First-principles data

formula & symmetry & system & measured & method & remark & result \\
\hline
tetragonal ZrTiO$_{4}$(1 0 0) & I$\bar{4}$m2 & 7.8 Å film & bulk ZrTiO4 (alloy, Pbcn): band gap 3.65 eV (diffuse reflectance at room temperature) & DFT (PBE) & - & computed bandgap energy 2.98 eV \\
3R-MoSe$_{2}$ & - & 2D slab, 3 layers & MoSe2 (R3m): optical gap 1.54 eV (nanostructure, 1 layer, photoluminescence) & DFT (LDA) & - & computed bandgap energy 0.91 eV \\
monoclinic Mg$_{3}$CdO$_{4}$ & Pm & - & - & MACE-MPA-0 (machine-learned potential) & - & atomic volume 13.2 Å^3/atom \\
B11 ZrAg & P4/nmm & - & - & rev-vdW-DF2 & doubtful: it includes the strain energy of another functional's geometry & formation energy -0.15 eV/atom \\
CdSb-type ZnSb(0 1 0) & - & 3.8 Å film & - & DFT (PBEsol) & - & VBM depth below vacuum 4.64 eV \\
tetragonal Al$_{2}$AsP & P$\bar{4}$m2 & $\mathrm{Te_{P}}$ defect, 1 in 8 & - & DFT (PBE) & - & lattice constant a 4.002 Å; lattice constant c 5.649 Å; average of the 4 shortest interatomic distances from the doping site 2.714 Å; volumetric strain based on volume per atom 1.847 % \\
orthorhombic In$_{2}$Al$_{2}$AsSb$_{3}$ & Pmm2 & $\mathrm{Cd_{In}}$ defect (next to 2 As and 2 Sb), 1 in 8 & - & MACE-MPA-0+D3(BJ) (machine-learned potential) & - & ΔE$_{sub}$ 0.20 eV \\
Ag3NbS4 & P-43m & - & - & DFT (LDA) & - & atomic volume 24.8 Å^3/atom \\